Calculations on Pb2Bi2STe4 [R3m] with MN15 yield a calculated bandgap of 1.55 eV.
Calculations on cristobalite-type PNO [I2_12_12_1, No. 24] ((010) biaxial strain, ε = -1%) with DD-r²SCANH yield a calculated bandgap of 8.33 eV.
Calculations on HfTeS4 [C2/m, No. 12] with r²SCAN+D3(BJ)+SOC yield a calculated bandgap of 1.04 eV.
With HSE, we obtain for Ge3STe2 [Cm, No. 8] a calculated bandgap of 0.77 eV.
With GGA-PBEsol, we obtain for wurtzite boron monophosphide [P6_3mc, No. 186] ((11-20) biaxial strain, ε = +2.25%) a calculated bandgap of 0.83 eV. In the lab, unstrained BP (sphalerite) shows a band gap of 2.1 eV (298 K, approximate).
Calculations on Zr2Co2NiIr [C2/m, No. 12] with MGGAC yield a calculated bandgap of 0.00 eV.
With HSE, we obtain for Mg2ZnO3 [P4/nmm] (+3% uniaxial strain along [100], other dimensions held) a calculated bandgap of 3.97 eV.
With HSE, we obtain for rock-salt silver monochloride ([111] axis strained uniaxially by +0.8%) (remark: doubtful: the pseudopotential, basis or grid may have caused an error) a calculated bandgap of 1.76 eV. Experimentally, unstrained AgCl (Fm-3m) has a band gap of 3.33 eV.
With LDA, we obtain for RbCaAs [P4/nmm, No. 129] a calculated bandgap of 1.39 eV.
With DD-r²SCANH, we obtain for α-V2O5 [Pmmn] a calculated bandgap of 3.84 eV. Experimentally, it has a band gap of 2.24 eV (single crystal).
Calculations on HfPtPdAu [I-4m2, No. 119] with HSE yield a calculated bandgap of 0.00 eV.
With DSH, we obtain for LiAsN2 [I-42d, No. 122] a calculated bandgap of 5.94 eV.
With HSE, we obtain for Zn2GeO4 (zinc orthogermanate) [Imma, No. 74] a calculated bandgap of 2.97 eV. In the lab, Zn2GeO4 (willemite, R-3) shows a band gap of 4.6 eV.
With HSE, we obtain for rhombohedral LaCuO3 (uniaxially strained by +2.4% along [0001], zero transverse strain) a calculated bandgap of 0.00 eV.
Calculations on orthorhombic calcium zirconium trioxide with evGW@r²SCAN yield a calculated bandgap of 6.45 eV.
With r²SCAN, we obtain for SrCa2S3 [P-3m1, No. 164] a calculated bandgap of 2.81 eV.
Calculations on B20 ruthenium monosilicide with TPSSh yield a calculated bandgap of 0.63 eV. When RuSi (P213) is measured, the band gap is 0.31 eV (activated resistivity).
Calculations on KVOBr3Cl [P1, No. 1] ((001) biaxial strain, ε_∥ = +1.5%, ε_⊥ = 0) with DSH yield a calculated bandgap of 3.64 eV.
With HSE, we obtain for SnS2 (stannic sulfide) [R-3m, No. 166] a calculated bandgap of 1.98 eV. Measurements on SnS2 (CdI2 type, P-3m1) find a band gap of 2.21 eV (indirect, optical absorption).
Calculations on Fe2InB2 [Cmmm] with LDA (remark: not the ground state) yield a calculated bandgap of 0.00 eV.
With HSE, we obtain for ZrTiO4 [Pmc21] a calculated bandgap of 4.31 eV. Experiment gives ZrTiO4 (alloy, Pbcn) a band gap of 3.65 eV (diffuse reflectance at room temperature).
With HSE, we obtain for NiAs-type niobium(II) sulfide ([1-100] axis strained uniaxially by -1%) a calculated bandgap of 0.00 eV.
With rMS-RPBEl, we obtain for ZrMoZn4 [F-43m, No. 216] ((111) biaxial strain, ε = -0.5%) a calculated bandgap of 0.00 eV.
With DD-r²SCANH, we obtain for CdBe2S2Se [Imm2, No. 44] ([100] axis strained uniaxially by -1.6%) a calculated bandgap of 2.99 eV.
With r²SCAN, we obtain for Ir2Bi2SeS [P2_1, No. 4] a calculated bandgap of 0.80 eV.
Calculations on TaCu2Al [P4/mmm, No. 123] (in the TaRh2Al lattice) with HSE yield a calculated bandgap of 0.00 eV.
Calculations on CsCdSb [P4/nmm] (on the lattice of CsCdAs) with HSE (remark: doubtful) yield a calculated bandgap of 0.23 eV.
Calculations on La2Rh3Au [R-3m, No. 166] (in the La2Rh3Ni lattice) with GGA-PBEsol yield a calculated bandgap of 0.00 eV.
Calculations on NaCl [P63/mmc] with HSE yield a calculated bandgap of 6.08 eV. Experiment gives NaCl (Fm-3m) a band gap of 9.0 eV.
Calculations on Ca2AuP [R3m, No. 160] with PBE0 yield a calculated bandgap of 1.32 eV.
With HSE, we obtain for pyrochlore lutetium digermanate a calculated bandgap of 5.30 eV.
Calculations on MgTaIr2 [Pmmm, No. 47] with vdW-DF-C09 yield a calculated bandgap of 0.00 eV.